DFT results

HSE06@PBE predicts that Sn3PtSe8 (space group R-3m, No. 166) has a calculated bandgap energy of 0.82 eV.

DFT-HSE06 predicts that the (010) monoclinic NaOH surface (10.1 Å slab) has an E_vac − E_VBM of 5.29 eV.

DFT-PBE predicts that GaAlNAs (space group P3m1, No. 156) (remark: doubtful: it includes the strain energy of another functional's geometry) has a formation energy from the elements of -0.28 eV/atom.

DFT-HSE06 gives the (010) ZrO2 surface (space group Pnma, No. 62) (6.0 Å slab) a calculated minimum direct energy gap of 6.290 eV. Experiment gives bulk ZrO2 (monoclinic, P21/c) a smallest direct gap of 5.3 eV (electron energy loss spectroscopy).

DFT-PBE gives the (11-20) Al2GaAs3 surface (space group P3m1, No. 156) (6.0 Å slab) an electron affinity of 5.03 eV.

DFT (LDA) predicts that the (100) surface of SnSi (space group Pmma) (6.4 Å film, hydrogen-capped) has an electron affinity of 3.98 eV.

vdW-DF predicts that an atomically thin sheet of 6H-CdI2 (space group P-3m1, No. 164) (4L) has an electron affinity of 4.31 eV.

PET-MAD-S 1.6 (machine-learned potential) gives a neutral Se-on-Te antisite in MoSeTe (space group P-6m2) (24-atom cell, from the pure elements) (remark: doubtful: it includes the strain energy of another functional's geometry) a formation energy E_f of -0.80 eV.

DFT-PBEsol predicts that TiW (space group Cmmm) has a near-Fermi-level density of states (DOS, window half-width ≈ 0.2 eV) of 1.352 states/eV per atom and an average Fermi velocity of 4.188 10⁵ m/s.

PET-OMAD-S+D3(BJ) (machine-learned potential) gives zinc-blende InSb (space group F-43m) a volume per atom of 33.3 A^3/atom. In experiments on InSb (F-43m), the volume is 34.12 Å³/atom (diffraction).

DFT-PBE predicts that Li_Ag in AgCuAl2 (space group P4mm, No. 99) (substituted fraction x = 1/8) (remark: doubtful) has a near-Fermi-level density of states (DOS, window half-width ≈ 0.4 eV) of 0.387 states/eV per atom.

MACE-MPA-0+D3(BJ) (machine-learned potential) gives ordered Mg1.5Zn0.5Si0.5Ge0.5O4 (space group P3m1, No. 156) a vt (polycrystal) of 3.304 km/s and a θD from the mean sound velocity of 497.8 K.

LAK gives the (110) CdTe surface (9.3 Å slab) a calculated bandgap energy of 1.82 eV. When bulk CdTe (F-43m) is measured, the band gap is 1.44 eV.

DFT (LDA) predicts that Sc2PBr2Cl (space group Pmmm) has a bulk modulus B of 70 GPa.

PBE+D3(BJ) gives ordered W0.5Mo0.5S1.75Se0.25 (space group Pm, No. 6) a mean interlayer d-spacing of 6.077 Å.

DFT-PBE predicts that the (11-20) Na2HCl surface (space group R-3m, No. 166) (3.7 Å slab) has an E_vac − E_VBM of 4.87 eV.

HSE06@PBE gives a sheet of Bi2S3 (space group R-3m) (1 layer) an E_vac − E_VBM of 6.80 eV.

DFT-PBEsol predicts that a neutral Ge vacancy (site 4 of 6) in Sn5SiGe6 (space group P3m1) (36-atom cell) has a largest single-site spin moment (m_max) of 0.000 Bohr magnetons.

DFT-PBEsol gives ordered Mg0.2Zn0.8S (space group Imm2, No. 44) a calculated bandgap energy of 2.26 eV.

r2SCAN+SOC predicts that the (100) RuCuAl4 surface (space group P4/nmm, No. 129) (10.3 Å slab) has a near-Fermi-level density of states (DOS, window half-width ≈ 0.2 eV) of 0.426 states/eV per atom.

vdW-DF-cx gives the (010) ordered Hf0.5Ti0.5O2 surface (space group Pc, No. 7) (15.0 Å slab) an electron affinity of 4.53 eV.

HSEsol gives the (11-20) GaAlNP surface (space group R3m, No. 160) (5.3 Å slab) an electron affinity of 4.38 eV.

WC predicts that TiO2 (space group P3121, No. 152) (remark: doubtful: it includes the strain energy of another functional's geometry) has a formation energy from the elements of -2.98 eV/atom. As measured, TiO2 (phase not stated) has a formation enthalpy of -218 kcal/mol, or -3.151 eV/atom (291 K, crystalline).

DFT-PBEsol predicts that In2Ga6As5N3 (space group Pm, No. 6) has a volume per atom of 18.8 A^3/atom.